Calculations on TaPtAl (space group F-43m) with mBEEF yield an electron effective mass m* of 0.12 m₀. With MACE-MPA-0 (machine-learned potential), we obtain for the Ca-Ag-Sn compound CaAg2Sn3 (space group P6/mmm, #191) (keeping the BaAg2Sn3 lattice) a minimum optical phonon frequency ω_min at the Γ point (imaginary modes negative) of -38.54 cm-1. Calculations on the Hf-Ti-W compound HfTiW (space group Imma, #74) with vdW-DF3-opt2 yield an electronic density of states near the Fermi level (within about 0.2 eV) of 1.555 states/eV per atom. With MACE-MPA-0 (machine-learned potential), we obtain for Nb6WPt (space group I4/mmm) a Voigt–Reuss–Hill shear modulus of 58.05 GPa, a Hill-averaged Young's modulus of 160.5 GPa, an elastic tensor component C11 of 304.2 GPa, an elastic tensor component C12 of 200.0 GPa, an elastic tensor component C13 of 175.4 GPa and an elastic tensor component C33 of 341.4 GPa. Calculations on the Ti-Ir-Bi compound Ti6IrBi (space group Pm-3, #200) ((001) plane strained biaxially by +0.5%) with HSE06 hybrid DFT (remark: without LO-TO splitting) yield a highest optical phonon frequency at Γ of 345 cm-1. With PET-OMat-S (machine-learned potential), we obtain for K2Na2STe (space group P4mm, #99) a minimum optical phonon frequency ω_min at the Γ point (imaginary modes negative) of 56.56 cm-1. Calculations on the lead zinc selenide PbZn3Se4 (space group P-43m, #215) with r²SCAN+rVV10+SOC yield a reciprocal of the direction-averaged inverse hole effective mass of 0.549 m₀. Calculations on the titanium iridium bismuth antimonide Ti2Ir2BiSb (space group P-4m2, #115) with r2SCAN meta-GGA yield a formation enthalpy of -0.7 eV/atom. With DFT (PBEsol), we obtain for Be2Sn2P3As (space group C2, #5) ((001) plane strained biaxially by +1.2%) a calculated band gap Eg of 0.6 eV. With DFT (PBEsol), we obtain for Al4AsSe3 (space group I4/mmm) an elastic tensor component C33 of 147.7 GPa, an elastic tensor component C44 of 26.00 GPa, a νH of 0.298, a longitudinal acoustic velocity (polycrystalline average) of 5.249 km/s, a S-wave velocity of the polycrystalline material of 2.815 km/s and a θD from the mean sound velocity of 350.0 K. Calculations on Cs2MgGeCl6 (space group Fm-3m, #225) (keeping the Cs2CdGeCl6 lattice) with DFT (PBEsol) (remark: without LO-TO splitting) yield a highest optical phonon frequency at Γ of 249 cm-1. Calculations on the Sr-Ba-Ga compound Sr2BaGa (space group P4mm, #99) with SevenNet-0 (machine-learned potential) (remark: without LO-TO splitting) yield a highest optical phonon frequency at Γ of 99 cm-1. With DFT (PBEsol), we obtain for the Pd-Mg compound Pd5Mg (space group P-62m, #189) an electrical resistivity at 300 K of 20 μΩ·cm. With HSE06 hybrid DFT, we obtain for the Au-Ag compound Au3Ag2 (space group I4/mmm, #139) (remark: without LO-TO splitting) a highest optical phonon frequency at Γ of 145 cm-1. With r2SCAN meta-GGA, we obtain for Rb4I3BrF4 (space group Amm2, #38) (uniaxially strained by +1.5% along [001], zero transverse strain) (remark: without LO-TO splitting) a highest optical phonon frequency at Γ of 254 cm-1. Calculations on the Y-Ru-Ir compound YRuIr (space group Imma, #74) with DFT-LDA (remark: doubtful: it includes the strain energy of another functional's geometry) yield a formation enthalpy of -0.5 eV/atom. With BLYP, we obtain for the Co-Fe-Al compound Co2FeAl (space group P4/mmm, #123) a formation enthalpy of -0.3 eV/atom. Measurements on Co2FeAl (alloy, Pm-3m) find a formation enthalpy of -90 kJ/mol (298 K, high-temperature direct synthesis calorimetry). Calculations on the cadmium mercury zinc selenide CdHg2Zn2Se5 (space group I-4m2, #119) with r²SCAN+SOC yield a formation enthalpy of -0.6 eV/atom. With HSE06 hybrid DFT, we obtain for InGa4PSb4 (space group I-4, #82) a calculated direct gap Eg,dir of 0.857 eV. With r2SCAN meta-GGA, we obtain for Cs3F2Br (space group P-3m1, #164) ((10-10) plane strained biaxially by -3%) a minimum optical phonon frequency ω_min at the Γ point (imaginary modes negative) of 42.98 cm-1, an average ε∞ of 2.469 and an isotropically averaged refractive index n(λ → ∞) of 1.571. With rMS-RPBEl, we obtain for the Ta-In compound Ta3In (space group P4/mmm, #123) (uniaxially strained by +2.4% along [001]) a volume per atom of 19 Å³/atom. With DFT (PBEsol), we obtain for the lithium lanthanum tin oxide LiLaSn2O6 (space group R3, #146) a static dielectric constant κ of 31. With LDA (VWN), we obtain for the Nb-Ir-Co compound NbIrCo (space group P63/mmc, #194) (uniaxially strained by +2.4% along [11-20]) an electronic density of states near the Fermi level (within about 0.2 eV) of 0.806 states/eV per atom. With HISS+SOC, we obtain for Sc4GaPS2 (space group P2/m) a calculated band gap Eg of 0.0 eV. Calculations on the Ni-Ta compound NiTa7 (space group P4/mmm, #123) with HSE06 hybrid DFT yield an electronic density of states near the Fermi level (within about 0.2 eV) of 0.592 states/eV per atom. With HSE06 hybrid DFT, we obtain for the barium tantalum oxide BaTa2O6 (space group C2/m, #12) a calculated direct gap Eg,dir of 5.730 eV. As measured, BaTa2O6 (tetragonal, P4/mbm) has a band gap of 3.8 eV. With PET-OMAD-S (machine-learned potential), we obtain for the indium tin sulfide In2SnS (space group I-42d, #122) a bulk modulus B of 42 GPa. Calculations on BaSrCa2O2Se2 (space group P3m1, #156) with MACE-MPA-0 (machine-learned potential) yield a bulk modulus B of 43 GPa. With TM, we obtain for LaPdGa2Si (space group I4mm) a formation enthalpy of -0.8 eV/atom. With r2SCAN meta-GGA, we obtain for the lanthanum palladium silicide LaPdSi (space group P-6m2, #187) (uniaxially strained by +2.4% along [1-100], zero transverse strain) a minimum optical phonon frequency ω_min at the Γ point (imaginary modes negative) of 95.39 cm-1. With WC, we obtain for CdGeO3 (space group R-3c) a formation enthalpy of -1.4 eV/atom. With DD-PBE0, we obtain for SrO2 (space group C2/c) a calculated band gap Eg of 6.3 eV.